First-principles data

Task: estimate the r2SCAN+D4 result for CdGaBiSe (P6_3mc).
Answer: enthalpy of formation -0.35 eV/atom

Q: What does r²SCAN give for HfFeSi3 (Immm)?
A: The crystallographic density D_x is 7.37 g/cm3, the energy above the convex hull of competing phases is 131 meV atom⁻¹, the cohesive energy of the solid is 5.39 eV/atom and the DOS(E_F) is 0.21 per eV per atom.

Task: estimate the r²SCAN result for AgCuPdO2 (P2).
Answer: enthalpy of formation -0.45 eV/atom

Q: What does PBEsol give for FePd2Se2 (Ibam)?
A: The enthalpy of formation is -0.32 eV/atom.

Q: What does r2SCAN+U give for NaV4O8 (P4_1)?
A: The volume is 11.2 A^3/atom.

Q: What does HSE06 give for BaGeO2 (P-1)?
A: The volume is 18.5 A^3/atom.

Task: estimate the r²SCAN result for Rb3KAl4F16 (P-4).
Answer: crystallographic density D_x 2.95 g/cm3 and cohesive energy of the solid 4.90 eV/atom

Q: What does r2SCAN+rVV10 give for CsAgMoS4 (P4/n)?
A: The magnetic moment per atom is 0.00 μB per atom.

Task: estimate the r²SCAN result for magnesium selenide (P4/nmm) (treated as non-magnetic).
Answer: volume 24.9 A^3/atom

Task: estimate the r2SCAN+rVV10 result for molybdenum monosulfide (Pm) (treated as non-magnetic).
Answer: enthalpy of formation -0.67 eV/atom

Q: What does HSE06 give for Dy2MoO5 (P2/m) (remark: 4f levels left out)?
A: The theoretical lowest direct bandgap is 1.72 eV.

Task: estimate the a learned potential, quasi-harmonic to first order, on a structure that the potential relaxed and DFT didn't result for BiOF (P4/nmm).
Answer: α_L (directional avg., 300 K, ML potential) 22.6 ×10⁻⁶ K⁻¹, thermodynamic Grüneisen parameter at room temperature computed with a machine-learned interatomic potential 3.46, constant-volume temperature derivative of pressure at room temperature from a machine-learned force field 8.58 MPa/K, axial thermal expansivity along a at room temperature using a machine-learned force field 22.2 ×10⁻⁶ K⁻¹, linear thermal expansion coefficient along the b axis at room temperature from a machine-learned potential 22.2 ×10⁻⁶ K⁻¹ and thermal expansion coefficient along the c axis at room temperature from a machine-learned potential 23.5 ×10⁻⁶ K⁻¹

Q: What does r²SCAN give for Sr4SiSe2 (Pnma)?
A: The enthalpy of formation is -1.43 eV/atom.

Q: What does r2SCAN+DMFT at 600 K with a fixed double counting, paramagnetic give for V9Ni2Si (P-3c1) (double counting: fixed, bands: r2scan, kelvin: 600)?
A: The DMFT-calculated electronic gap of the paramagnet is 0.0 eV, the effective mass enhancement from dynamical mean-field theory is 1.25, the Sommerfeld constant per formula unit calculated within DMFT is 36.1 mJ/(mol K²), the DMFT long-time local moment along one axis in the paramagnetic state, maximum over sites is 0.21 Bohr magnetons and the largest unscreened (instantaneous) local moment along one axis within DMFT is 1.85 Bohr magnetons.

Task: estimate the r2SCANh result for LaSc(BH4)6 (R32).
Answer: theoretical energy gap 5.11 eV

Q: What does r2SCAN+rVV10 give for AgCuPtS2 (P2_1/c)?
A: The magnetic moment per atom is 0.00 μB per atom.

Q: What does r²SCAN give for LiSiBO4 (Pc)?
A: The maximum longitudinal piezoelectric stress coefficient is 0.44 C/m2, the maximum longitudinal piezoelectric strain coefficient is 2.4 pC/N, the maximum piezoelectric voltage constant g_33 is 43.7 mV m/N, the maximum shear piezoelectric coefficient is 3.9 pC/N, the hydrostatic charge constant (d_h) is 0.4 pC/N and the maximum thickness-mode coupling k_t² for longitudinal bulk acoustic waves is 1.6 %.

Q: What does r²SCAN give for the (110) La2MoO6 surface (P2_1/c)?
A: The ionization potential (IP) is 6.33 eV.

Q: What does r²SCAN give for the (110) HfZn3 surface (Cmcm)?
A: The work function is 4.32 eV.

Task: estimate the r²SCAN result for AgMg2Ga2NOF12 (Cm).
Answer: bulk modulus B_0 58 GPa

Q: What does r²SCAN give for Ti5Si2O (Cmcm)?
A: The enthalpy of formation is -1.21 eV/atom.

Q: What does r²SCAN give for Co2CuGe3 (C2/m)?
A: The volume is 13.5 A^3/atom.

Q: What does HSE06 give for alpha-germanium selenide?
A: The theoretical lowest direct bandgap is 0.37 eV and the theoretical E_g (with SOC) is 0.31 eV.
Experimentally, it has a smallest direct gap of 1.15 eV (single crystal, room-temperature absorption) and a band gap of 1.1 eV (orthorhombic distorted rocksalt).

Task: estimate the r2SCAN+U result for Sc2GaTiO6 (Pbcm).
Answer: theoretical lowest direct bandgap 1.71 eV

Q: What does r2SCAN+U give for Ba2MnF7 (C2/c)?
A: The enthalpy of formation is -3.64 eV/atom.

Task: estimate the r2SCAN+U+rVV10 result for Ni2SnRuO6 (P2_1/m).
Answer: energy above the convex hull of competing phases 61 meV atom⁻¹ and DOS(E_F) 0.13 per eV per atom

Q: What does r²SCAN give for CoRu5 (P-6m2)?
A: The crystallographic density D_x is 11.90 g/cm3, the energy above the convex hull of competing phases is 75 meV atom⁻¹, the cohesive energy of the solid is 5.96 eV/atom and the DOS(E_F) is 0.80 per eV per atom.

Task: estimate the r²SCAN result for LiMn2Ga (F-43m).
Answer: crystallographic density D_x 5.55 g/cm3, energy above the convex hull of competing phases -7 meV atom⁻¹, cohesive energy of the solid 2.93 eV/atom and DOS(E_F) 0.39 per eV per atom

Task: estimate the r²SCAN result for GeRu2O5 (Pmn2_1).
Answer: largest site-resolved magnetic moment 0.97 Bohr magnetons, J_s 0.00 T and unsigned degree of spin polarisation at E_F 0.00 %

Q: What does r²SCAN give for Nb3C2 (Fddd)?
A: The volume is 13.1 A^3/atom.

Q: What does r²SCAN give for YAu3O3 (P2_1/m)?
A: The enthalpy of formation is -1.40 eV/atom.

Q: What does r²SCAN give for Nb2VN3 (P-6m2)?
A: The enthalpy of formation is -1.29 eV/atom.